First-principles data

DFT-r2SCAN gives Sc₂ZrAl (No. 123) a bulk modulus of 74 GPa. DFT-r2SCAN predicts that Cs₃SrPtBi (No. 31) has a bulk modulus of 15 GPa. DFT-r2SCAN gives Y₂Fe₃Ir (No. 166) a bulk modulus of 122 GPa. DFT-r2SCAN gives BaGeIrO₆ (No. 149) a bulk modulus of 106 GPa. r2SCAN+rVV10 predicts that ordered Ba₀.₅Sr₁.₅Si (No. 31) has a bulk modulus of 31 GPa. DFT-r2SCAN predicts that Li₃Nb₂O₆ (No. 155) has a bulk modulus of 156 GPa. r2SCAN+rVV10 predicts that C21N (P-1) has a bulk modulus of 166 GPa. DFT-r2SCAN gives defect chalcopyrite ZnGa₂Se₄ (No. 82) a bulk modulus of 44 GPa. Experiment gives ZnGa2Se4 (defect stannite, I-42m) a bulk modulus of 47 GPa (powder, 300 K, high-pressure X-ray diffraction).